First-principles data

[r2SCAN+U] Tm2V2O7 (P21, monoclinic): mass density = 7.54 g/cc, energy relative to competing phases = 36 meV atom⁻¹
[r2SCAN+rVV10] BeZr6Cl12 (R-3, rhombohedral), neutral vacancy on the Cl sublattice: vacancy-induced change in total magnetic moment = 1 μB
[DD-r2SCANH with spin-orbit coupling] NaLiTlMgSbSe4 (R3m, rhombohedral): minimum direct energy gap less the fundamental gap with the dielectric-dependent hybrid DD-r²SCANH = 0.01 eV
[DFT-r2SCAN] Co3In6Te (I4/mmm, tetragonal): atomic volume = 20.0 Å³/atom
[DD-r2SCANH with spin-orbit coupling] quartz-type gallium(III) arsenate: minimum direct energy gap less the fundamental gap with the dielectric-dependent hybrid DD-r²SCANH = 0.09 eV
[DFT-r2SCAN] Ti7WRu6(01-12) surface (R-3, rhombohedral): E_surf = 3.05 J/m2
[DFT-r2SCAN] MgZr12Al3 (P4/mmm, tetragonal): mean E_vac for a set of vacancies = 2.20 eV
[r2SCAN+rVV10] Cs6Li5AlAs2Te2S2 (Pccm, orthorhombic): E_form = -1.14 eV atom⁻¹
[DFT-r2SCAN] Y3Si6N11 (P4bm, tetragonal), neutral vacancy on the N sublattice: vacancy-induced change in total magnetic moment = 1 μB
[RPBE] Mo10As7(10-1) surface (Pm, monoclinic), slab: large: N adsorption energy (RPBE) = -1.32 eV, O adsorption energy (RPBE) = -1.15 eV, RPBE adsorption energy of N relative to that of O = -0.17 eV
[r2SCAN+rVV10] In (indium metal) (Cmce, orthorhombic): atomic volume = 28.2 Å³/atom [experiment: In (I4/mmm): volume = 26.02 Å³/atom (diffraction)]
[a calculation of effective masses (r2SCAN on HSE06's structure, without spin-orbit coupling)] BaCaHfO4 (Cmcm, orthorhombic): energy separation between the CBM and the opposite-spin conduction band edge = 0.00 eV, CB to CB+1 separation ΔE at the CBM k-point = 0.14 eV, smallest separation ΔE_min to the next band for near-edge hole states = 0.00 eV, effective hole mass mh* along the direction of smallest mass = 0.86 m_e, largest principal effective mass of holes = 33.82 m_e, splitting between the spin-up and spin-down valence band maxima = 0.00 eV